DFT results

cubic zinc sulfide by r²SCAN => lattice parameter a 5.390 Å; vs measured: a = 5.405 Å (zincblende)
tetragonal Rb2MgCdF6 (space group #123), Al dopant on a Cd site, 1 in 4 by r²SCAN => lattice parameter a 5.928 Å, cell length c 4.266 Å, mean dopant–neighbour distance over the 6 closest atoms 1.844 Å, volume change per atom -1.490 %
tetragonal CsNa2TaS4 (space group #121), Ca dopant on a Na site, 1 in 8 by r²SCAN => lattice parameter a 7.262 Å, cell length c 8.986 Å, mean dopant–neighbour distance over the 4 closest atoms 2.756 Å, volume change per atom -0.046 %
monoclinic Gd2ZnO4 (space group #12), Ag dopant on a Zn site, 1 in 4 by PBEsol => lattice parameter a 13.43 Å, lattice parameter b 3.606 Å, cell length c 9.828 Å, mean dopant–neighbour distance over the 2 closest atoms 1.990 Å, volume change per atom 0.750 %
orthorhombic In4N3As (space group #25) by r²SCAN => lattice parameter a 3.693 Å, lattice parameter b 7.534 Å, cell length c 5.223 Å
rhombohedral Y6VO12 (space group #148) by PBEsol => lattice parameter a 9.603 Å, cell length c 9.208 Å
Mg2Zn6S7Se (space group Cm), Cu substituting for Zn (site 1 of 6), 1 in 12 by r²SCAN => lattice parameter a 26.33 Å, lattice parameter b 3.857 Å, cell length c 6.704 Å, mean dopant–neighbour distance over the 4 closest atoms 2.341 Å, volume change per atom -0.714 %
trigonal In3Ga3As2Sb4 (space group #156), Al dopant on an In site (site 1 of 3), 1 in 9 by r²SCAN => lattice parameter a 4.349 Å, cell length c 21.62 Å, mean dopant–neighbour distance over the 4 closest atoms 2.640 Å, volume change per atom -1.105 %
cubic Ba2LiOsO6 (space group #225) by r²SCAN => lattice parameter a 8.092 Å; vs measured: a = 8.083 Å (90 K, time-of-flight neutron powder diffraction)
trigonal Y3Pt2AgIn3 (space group #157) by r²SCAN => lattice parameter a 7.745 Å, cell length c 3.817 Å
UReB3 (space group P63/mmc), Hf substituting for U, 1 in 6 by r²SCAN => lattice parameter a 5.048 Å, cell length c 5.075 Å, mean dopant–neighbour distance over the 12 closest atoms 2.627 Å, volume change per atom -0.928 %
NbW2Mo, (010) surface slab, about 9 Å thick (on the ordered crystal's own axes) by PBEsol => lattice parameter a 3.168 Å, lattice parameter b 9.012 Å, mean nearest-neighbor separation 2.678 Å, z_max − z_min of the atomic positions 6.728 Å
β-mercury sulfide (space group #216), Cl dopant on a S site, 12.5% Cl by r²SCAN => lattice parameter a 6.004 Å, mean dopant–neighbour distance over the 4 closest atoms 2.875 Å, volume change per atom 3.849 %
monoclinic AgCuIn2Se2Te2 (space group #5) by HSE06 => lattice parameter a 8.702 Å, lattice parameter b 12.27 Å, cell length c 6.168 Å, crystallographic density D_x 5.759 g/cm³, mean nearest-neighbor separation 2.579 Å, β (conventional cell) 134.5 deg
cubic Cr3Ge (space group #223), Mn dopant on a Ge site, 1 in 8 by r²SCAN => lattice parameter a 4.546 Å, mean dopant–neighbour distance over the 12 closest atoms 2.531 Å, volume change per atom -0.036 %
tetragonal CrGeO4 (space group #109) by r²SCAN => lattice parameter a 6.210 Å, cell length c 5.827 Å
rhombohedral LaPdCuGa (space group #160) by r²SCAN => lattice parameter a 4.348 Å, cell length c 14.85 Å, crystallographic density D_x 7.757 g/cm³, mean nearest-neighbor separation 2.662 Å, shortest interatomic distance 2.540 Å
cubic Y2IrRh (space group #225), Pd dopant on an Ir site, 1 in 8 by r²SCAN => lattice parameter a 6.841 Å, mean dopant–neighbour distance over the 8 closest atoms 2.993 Å, volume change per atom 0.446 %
orthorhombic BaAgSi (space group #71) by r²SCAN => lattice parameter a 4.538 Å, lattice parameter b 7.681 Å, cell length c 9.673 Å
tetragonal SrRh2SiGe (space group #107) by r²SCAN => lattice parameter a 4.152 Å, cell length c 10.73 Å
Rb2ZnGeSe4 (space group I-42m) by r²SCAN => lattice parameter a 8.294 Å, cell length c 6.623 Å
L12 titanium trialuminide (space group #221), Sn dopant on a Ti site, 1 in 8 by r²SCAN => lattice parameter a 3.993 Å, mean dopant–neighbour distance over the 12 closest atoms 2.874 Å, volume change per atom 2.787 %
trigonal Ge5Si11 (space group #156) by r²SCAN => lattice parameter a 3.878 Å, cell length c 25.64 Å
triclinic PtInF6 (space group #2) by PBEsol => lattice parameter a 5.225 Å, lattice parameter b 5.241 Å, cell length c 5.627 Å